Simulation summary

Task: estimate the DFT (r2SCAN) result for Ag5Mg3 (P2/m, no. 10).
Answer: average volume per atom 17.8 Å³/atom

Experimentally, GaAsO4 (P3121) has a formation enthalpy of -240.6 kcal/mol (298 K).
Q: What does r2SCAN+rVV10 give for GaAsO4 (P-421m)?
A: The formation enthalpy is -1.69 eV/atom.

Task: estimate the DFT (r2SCAN) result for Li2Hf6Os5Cu2Sb6 (C2).
Answer: bulk modulus B0 156 GPa

Q: What does DFT (r2SCAN) give for MgSc3B4F (P3m1, no. 156)?
A: The average volume per atom is 12.5 Å³/atom.

Task: estimate the DFT (r2SCAN) result for FeTi2H2 (I4/mmm, no. 139).
Answer: maximum atomic magnetic moment μ_max 2.02 Bohr magnetons, μ0M 0.00 T, Fermi-level spin polarization magnitude 0.00 % and ferromagnetic stabilization energy relative to the lowest competing magnetic order -35 meV per magnetic atom

Task: estimate the DFT (r2SCAN) result for EuErRuH6 (F-43m).
Answer: density ρ 7.59 g/cm³, ΔE vs. competing phases 62 meV/atom and electronic density of states at the Fermi level N(EF) 0.27 per eV per atom

Q: What does hybrid DFT (HSE06) give for HgCu8Ba7Si16O48 (P1, no. 1)?
A: The formation enthalpy is -2.50 eV/atom.

Q: What does RPBE give for FeTbSi (P4/nmm, no. 129) (compare: mixture) (remark: 4f levels left out)?
A: The GGA-RPBE atomic volume is 18.31 Å³/atom and the energy of formation E_f at the RPBE level is -0.587 eV/atom.

Task: estimate the learned potential, on a structure that it relaxed and DFT didn't result for the (101) surface of TiMnFe2Ni4Sb4 (P-42m).
Answer: machine-learning force field (MLFF) adsorption energy ΔE_ads of H at a geometry relaxed only with the MLFF -0.59 eV, NH2 adsorption energy from a machine learning potential (structure relaxed with that potential, not DFT) -1.32 eV and H adsorption energy minus NH2 adsorption energy from a machine-learned potential (geometry optimised with that potential, not DFT) 0.72 eV

Q: What does DFT (r2SCAN) give for the Y3As5O12(01-12) surface (R3, no. 146)?
A: The E_surf is 0.78 J m⁻².

Task: estimate the hybrid DFT (HSE06) result for BeZnMg2Te4 (I-42m, no. 121).
Answer: computed band gap 2.80 eV

As measured, HgSe (F-43m) has a shear modulus of 14.8 GPa (isotropic average of measured elastic constants).
Task: estimate the DFT (r2SCAN) result for cinnabar-type mercuric selenide.
Answer: G 11 GPa and E-modulus 26 GPa

Task: estimate the hybrid DFT (HSE06) result for CuLiSiS3 (C2221, no. 20).
Answer: computed smallest direct gap 3.27 eV, density ρ 2.91 g/cm³ and ΔE vs. competing phases 2 meV/atom

Task: estimate the DFT (r2SCAN) result for TaTi2N3 (P63/mmc, no. 194).
Answer: magnetic moment 0.00 μB per atom

When NiB (Cmcm) is measured, the volume is 8.02 Å³/atom (diffraction).
Q: What does DFT (r2SCAN) give for NiB (P42/nmc)?
A: The average volume per atom is 7.9 Å³/atom.

Task: estimate the DFT (r2SCAN) result for the (001) surface of ThOTe (P4/nmm).
Answer: E_surf 0.06 J m⁻²